First-principles data

Crystal	Space group	Case	expt.	Method	Remark	Result
Y3Pd4	R-3	-	-	DFT (r2SCAN)	-	mean density of states in a window of roughly ±0.4 eV centred on EF 0.495 states/eV per atom
Sn4S4Se3Te	P3m1	-	-	PBE+D3(BJ)	-	mean density of states in a window of roughly ±0.4 eV centred on EF 0.161 states/eV per atom
Co8 Ge1 Si7	Cm	-	-	DFT (r2SCAN)	-	mean density of states in a window of roughly ±0.4 eV centred on EF 0.285 states/eV per atom; spin polarisation of the electronic states near the Fermi level -6.99 %; maximum local spin moment 0.551 Bohr magnetons
O8 Ru3 Ti1	Immm	-	-	LAK	-	mean density of states in a window of roughly ±0.4 eV centred on EF 0.615 states/eV per atom
Ba3 Ir1 Mn2 O9	R3m	-3% biaxial strain in the (0001) plane	-	RPBE	doubtful	mean density of states in a window of roughly ±0.4 eV centred on EF 0.309 states/eV per atom; spin polarisation of the electronic states near the Fermi level -35.31 %
Co6 Ge3 Nb1 Si3	P6mm	-	-	rSCAN	-	mean density of states in a window of roughly ±0.4 eV centred on EF 0.546 states/eV per atom
C1 Ge1 Si1 Sn1	P3m1	-	-	BLYP+SOC	-	mean density of states in a window of roughly ±0.4 eV centred on EF 0.290 states/eV per atom
S8 Si1 Ti3	R-3m	-	-	DFT (LDA)	-	mean density of states in a window of roughly ±0.4 eV centred on EF 0.279 states/eV per atom
B4 Fe7 Ni1	Amm2	-	-	DFT-PBE	-	mean density of states in a window of roughly ±0.4 eV centred on EF 0.749 states/eV per atom; spin polarisation of the electronic states near the Fermi level -18.80 %; maximum local spin moment 2.057 Bohr magnetons
Cr1 N6 Nb4 Ta1	P3m1	-	-	DFT-PBEsol	-	mean density of states in a window of roughly ±0.4 eV centred on EF 0.294 states/eV per atom; spin polarisation of the electronic states near the Fermi level 27.89 %; maximum local spin moment 0.541 Bohr magnetons
Li7 O6 Ti1	R3	-	-	DFT (r2SCAN)	-	mean density of states in a window of roughly ±0.4 eV centred on EF 0.368 states/eV per atom
Cr3 O8 Si1	Pmmm	+2.4% uniaxial strain along [001], other dimensions held	-	DFT-PBEsol	-	mean density of states in a window of roughly ±0.4 eV centred on EF 0.334 states/eV per atom; spin polarisation of the electronic states near the Fermi level 98.51 %; maximum local spin moment 2.137 Bohr magnetons
Ta2PAsO10	Pm	at 10 GPa	-	DFT-PBE	doubtful	mean density of states in a window of roughly ±0.4 eV centred on EF 0.054 states/eV per atom
C6 Ta2 V1 W3	Cm	-2% biaxial strain in the (010) plane	-	DFT-PBEsol	-	mean density of states in a window of roughly ±0.4 eV centred on EF 0.516 states/eV per atom; strain energy per atom 22.03 meV atom⁻¹; average of the two in-plane principal stresses (tension taken as positive) -16.48 GPa
Mn6 Sc1 Sn6	P6/mmm	spins ferromagnetic	Mn6 Sc1 Sn6 (P6/mmm): ordered moment = 2.15 μB (powder, for Mn, 2 K, neutron diffraction)	DFT-PBE	-	mean density of states in a window of roughly ±0.4 eV centred on EF 0.495 states/eV per atom; spin polarisation of the electronic states near the Fermi level -22.91 %; maximum local spin moment 2.525 Bohr magnetons
Ir3Ge7	Im-3m	-0.5% uniaxial strain along [001]	-	DFT-PBEsol	-	mean density of states in a window of roughly ±0.4 eV centred on EF 0.197 states/eV per atom; strain energy per atom 0.349 meV atom⁻¹; uniaxial stress (tension positive) -1.231 GPa
N2 Ti1 Zr1	Cmmm	-0.5% biaxial strain in the (010) plane	-	DFT (r2SCAN)	-	mean density of states in a window of roughly ±0.4 eV centred on EF 0.379 states/eV per atom; strain energy per atom 1.054 meV atom⁻¹; average of the two in-plane principal stresses (tension taken as positive) -2.759 GPa
Ge1 Nb1 O4	P2/c	-	-	DFT-PBEsol	-	mean density of states in a window of roughly ±0.4 eV centred on EF 0.273 states/eV per atom
Mo3 S4 Se4 V1	P3m1	+1% biaxial strain in the (0001) plane	-	DFT (LDA)	-	mean density of states in a window of roughly ±0.4 eV centred on EF 0.206 states/eV per atom; spin polarisation of the electronic states near the Fermi level -6.58 %; maximum local spin moment 0.343 Bohr magnetons
Ge2 Hf1 Si2 Ti2 Zr1	Pm	-3% biaxial strain in the (100) plane	-	DFT-PBEsol	-	mean density of states in a window of roughly ±0.4 eV centred on EF 0.393 states/eV per atom
Al2 Co1 Ru1	I41/amd	-	-	DFT-PBEsol	-	mean density of states in a window of roughly ±0.4 eV centred on EF 0.559 states/eV per atom; energy relative to the P4/mmm ordering with 33% unlike pairs -6.490 meV atom⁻¹
Ge3 La2 Ni4 Zn3	P6/mmm	+2.4% biaxial strain in the (0001) plane	-	DFT-PBEsol	-	mean density of states in a window of roughly ±0.4 eV centred on EF 0.584 states/eV per atom; strain energy per atom 8.297 meV atom⁻¹; average of the two in-plane principal stresses (tension taken as positive) 3.439 GPa
O1 Zr3	R32	-1% uniaxial strain along [11-20]	-	DFT (LDA)	-	mean density of states in a window of roughly ±0.4 eV centred on EF 0.634 states/eV per atom; strain energy per atom 0.832 meV atom⁻¹; uniaxial stress (tension positive) -1.487 GPa
B6 Co1 Fe5	Amm2	+3.6% biaxial strain in the (100) plane, other dimensions held	-	DFT-PBE	-	mean density of states in a window of roughly ±0.4 eV centred on EF 0.746 states/eV per atom; spin polarisation of the electronic states near the Fermi level -41.75 %; maximum local spin moment 1.761 Bohr magnetons; average of the two in-plane principal stresses (tension taken as positive) 16.48 GPa
Hf8C3N3	C2/m	+2% biaxial strain in the (001) plane	-	LDA (VWN)	-	mean density of states in a window of roughly ±0.4 eV centred on EF 0.436 states/eV per atom
Co7 Mo4 Ti2	R3m	-	-	PW91	-	mean density of states in a window of roughly ±0.4 eV centred on EF 1.254 states/eV per atom
Ge8Si7C	Cm	at 4 GPa	-	DFT (LDA)	-	mean density of states in a window of roughly ±0.4 eV centred on EF 0.080 states/eV per atom
Mo1 Te8 W3	Pm	-2.4% uniaxial strain along [100]	-	optB88-vdW	doubtful: the cells may differ in a second way, such as a distortion that only some of them made, so their differences needn't come from the stated change	mean density of states in a window of roughly ±0.4 eV centred on EF 0.276 states/eV per atom
Al1 C1 Ta1 Zr1	P3m1	-	-	DFT (LDA)	-	mean density of states in a window of roughly ±0.4 eV centred on EF 0.355 states/eV per atom
cubic perovskite PbVO3	-	no spin	-	DFT (r2SCAN)	-	mean density of states in a window of roughly ±0.4 eV centred on EF 0.383 states/eV per atom
Hg	P6/mmm	-	-	DFT-PBEsol	-	mean density of states in a window of roughly ±0.4 eV centred on EF 0.168 states/eV per atom
Mo1 N2 W1	P3m1	P3m1 order with 12% unlike pairs	-	DFT-PBEsol	-	mean density of states in a window of roughly ±0.4 eV centred on EF 0.389 states/eV per atom; energy relative to the P3m1 ordering with 6% unlike pairs 16.31 meV atom⁻¹